Within r2SCAN+rVV10, CsPS₄ (C222₁, #20) is found to have a volume of 29.1 Å3/atom.
Within r2SCAN meta-GGA, HfNiAs (P6̄m2, #187) (nonmagnetic calculation) is found to have a volume of 15.5 Å3/atom.
Within rev-vdW-DF2, PdSiSe₃ (P42₁2, #90) is found to have a volume of 23.8 Å3/atom.
Cs₂Sn₂O₃ (R3̄m, #166) was studied in HSE06 hybrid DFT, where its volume equals 26.6 Å3/atom. In experiments on Cs2Sn2O3 (Pnma), the volume is 26.63 Å³/atom (diffraction).
Li₂Mg₃HfW₂O₁₂ (R3, #146) was studied in r2SCAN+U, where its volume equals 10.6 Å3/atom.
Within r2SCAN+rVV10, Cs2Ti9Pb5Bi6 (R3m) is found to have a volume of 27.0 Å3/atom.
YFe₂Co₅B₂ (Cmmm, #65) was studied in r2SCAN meta-GGA, where its volume equals 11.3 Å3/atom.
Mn₆Co₅Ga (Cmmm, #65) was studied in r2SCAN meta-GGA, where its volume equals 12.3 Å3/atom.